DFT results

* ZrC2O6 (C222): MACE-MPA-0 (machine-learned potential) volume 12.6 Å³/atom
* trigonal CdTe (P3m1): r2SCAN+rVV10 (remark: doubtful: it includes the strain energy of another functional's geometry) formation energy -0.19 eV/atom [lab value: CdTe (F-43m): formation enthalpy -101 kJ/mol (metal solution calorimetry)]
* rhombohedral SrCaSTe (R3m), ε_[0001] = -2%, uniaxial: HSE06@PBE calculated smallest direct gap 3.282 eV
* Pt2GeSi (P21/c): r²SCAN density of states within about 0.4 eV of the Fermi level 0.254 states/eV per atom
* cubic SnSe2 (Pa-3): optB88-vdW (remark: doubtful: the gap is so narrow that the bands may be crossed or inverted) calculated smallest direct gap 0.109 eV [lab value: SnSe2 (CdI2 type (C6), P-3m1): smallest direct gap 1.62 eV (direct transition, optical absorption)]
* GaN, ε_biax = +1.5% in the (11-20) plane: GGA-PBE calculated band gap 1.49 eV [lab value: unstrained GaN (P63mc): band gap 3.39 eV (300 K)]
* monoclinic Pb2SiN2Cl2 (C2/m), at a pressure of 2 GPa: optB86b-vdW calculated smallest direct gap 2.224 eV
* monoclinic Pt3NiGeSi3 (Pm), strained +2.25% in shear between [001] and [010]: GGA-PBEsol mean distance to the nearest neighbour 2.376 Å, shortest distance from Pt to its first shell of neighbours 2.345 Å, longest distance from Pt to its first shell of neighbours 2.973 Å